DFT results

When Cs2KMoBr4F2 (space group I4/mmm, no. 139) is calculated with HSE06, the average volume per atom is 32 Å³ per atom.
When CuGaSn2O6 (space group R3, no. 146) is calculated with BEEF-vdW, the average volume per atom is 12 Å³ per atom.
We ran r2SCAN+rVV10 on GaSb3STe5 (space group R3m) (at 4 GPa) and found that its calculated band gap is 0.0 eV.
We ran MACE-MPA-0+D3(BJ) (machine-learned potential) on BaCaBiAsO6 (space group R3, no. 146) and found that its B0 is 124 GPa.
We ran r2SCAN on antiperovskite Na3TeH and found that its lattice parameter a is 4.721 Å, its theoretical density is 3.119 g/cm³ and its average distance from each atom to its closest neighbor is 2.556 Å. In the lab, it shows a = 4.763 Å (cubic antiperovskite, 300 K, synchrotron powder XRD).
We ran r2SCAN on CrMo (space group Fd-3m) and found that its B0 is 268 GPa.
We ran BEEF-vdW on La2IrTe (space group R-3m, no. 166) and found that its elastic Debye temperature θD is 195.6 K.
When SrPbCl4 (space group P4/mmm) is calculated with rSCAN, the enthalpy of formation is -2.1 eV atom⁻¹.
When BeInAlTe2Se2 (space group C2, no. 5) is calculated with r2SCAN, the enthalpy of formation is -0.7 eV atom⁻¹.
When MgHgS2 (space group I-42d, no. 122) is calculated with SCAN, the average volume per atom is 24 Å³ per atom.
We ran r2SCAN+D3(BJ) on ZrTi2Se6 (space group P-3m1, no. 164) (under uniaxial strain of -2.4% in the [1-100] direction) and found that its calculated band gap is 0.0 eV.
We ran AM05 on Sr2Ru4Si2AsP (space group Amm2) (-2% uniaxial strain along [010]) and found that its density of states N(E) averaged over approximately EF ± 0.2 eV is 0.475 states/eV per atom, its E(ε) − E(0) is 5.813 meV/atom and its tension-positive uniaxial stress is -5.241 GPa.